DFT results

Crystal	Symmetry	Case	Functional	Remark	Result	experimental value
double perovskite Ba2ScTaO6	Fm-3m	-	evGW0@r²SCAN	-	calculated E_gap 5.18 eV	band gap 4.66 eV (powder, diffuse reflectance)
SO3	P21/c	+1.5% biaxial strain in the (001) plane	r²SCAN+D3(BJ)	-	distance from oxygen to the furthest atom in its first coordination sphere 1.632 Å; out-of-plane strain ε⊥ for the (001) orientation -0.863 %	-
CaSrN2H	P-1, #2	-	r2SCAN	-	mean atomic volume 16.2 Å3/atom	-
In2SeS	R3m, #160	-	rev-vdW-DF2	-	mean atomic volume 28.2 Å3/atom	-
Pb3Nb5	Cmmm, #65	-	r2SCAN	-	density of electronic states g(E) within roughly 0.2 eV on either side of the Fermi level 0.649 states/eV per atom	-
Mg2Zr2Au2AgZn	P-4m2	-	PET-MAD-S 1.6 (machine-learned potential)	without LO-TO splitting	maximum zone-center phonon frequency (no LO-TO splitting) 251 cm-1	-
W3Zr2TaC3	P3m1, #156	-	PET-OMat-S (machine-learned potential)	-	G_Hill 92.50 GPa; Hill-averaged Young's modulus 243.2 GPa; elastic modulus C11 385.1 GPa; elastic modulus C12 118.5 GPa; elastic modulus C13 143.0 GPa; elastic modulus C33 388.5 GPa	-
SnAu2BaSe4	I222, #23	-	PET-OMat-S (machine-learned potential)	-	B0 25 GPa	-